Simulation summary

Crystal	Symmetry	System	Method	Cell volume per atom [Å³ per atom]	experimental value
Mo3Al2GaSb3	Fmm2	-	r2SCAN+SOC	17.1	-
orthorhombic strontium magnesium oxide (SrMg2O3)	Immm	-	DFT (PBEsol)	12.1	-
monoclinic manganese cadmium chloride (MnCdCl2)	C2/m	-	SOGGA	23.7	-
cubic magnesium copper boride (Mg2Cu6B)	Fm-3m	-	HSE06 hybrid DFT	12.9	-
tetragonal intermetallic Ir3In	I4/mmm	-	vdW-DF-cx	15.3	-
hexagonal cesium lithium sulfide (CsLiS)	P-6m2	-	r2SCAN meta-GGA	27.6	-
Sc6Al2O	Fm-3m	-	rev-vdW-DF2	18.9	-
monoclinic In3AsS3	Cm	under uniaxial strain of +1.5% in the [001] direction	r2SCAN+D4	27.8	-
rhombohedral LaAlO3	R-3c	+1% uniaxial strain along [11-20]	PET-MAD-S 1.6 (machine-learned potential)	10.9	unstrained LaAlO3 (R-3c): volume = 11.05 Å³/atom (diffraction)
tetragonal yttrium palladium rhodium germanide (YPdRhGe2)	I-4m2	-	PET-OMat-S (machine-learned potential)	18.1	-
orthorhombic intermetallic NbCu2	Immm	-	DFT (PBEsol)	13.5	-
Pd2LiSn	Fm-3m	-	r2SCAN meta-GGA	15.6	volume = 15.36 Å³/atom (diffraction)